Simulation summary

[DFT (LDA)] body-centered tetragonal In, +1.5% biaxial strain in (001), no Poisson relaxation: near-Fermi-level density of states (DOS, window half-width ≈ 0.2 eV) = 0.457 states/eV per atom, average band velocity magnitude at EF = 14.59 10⁵ m/s, Drude plasma energy ħω_p averaged over directions = 10.25 eV, basal-plane Drude plasma energy ħω_p = 10.34 eV, intraband plasma frequency ωp (E ∥ c) = 10.08 eV, direction-averaged resistivity scaling figure of merit (ρ0λ) = 7.338 10⁻¹⁶ Ω m²; vs measured: unstrained In (I4/mmm): plasma energy 10.9 eV (unrestricted Drude plus two-Lorentz fit)
[DFT-PBEsol] zinc blende BeS, -3% [111] uniaxial strain: G_VRH = 67.68 GPa, Young's modulus (Voigt–Reuss–Hill average) = 167.0 GPa, total energy per atom referenced to zero strain = 8.272 meV per atom, σ_uniaxial (tensile > 0) = -6.054 GPa, Poisson's ratio from the Hill-averaged bulk and shear moduli = 0.234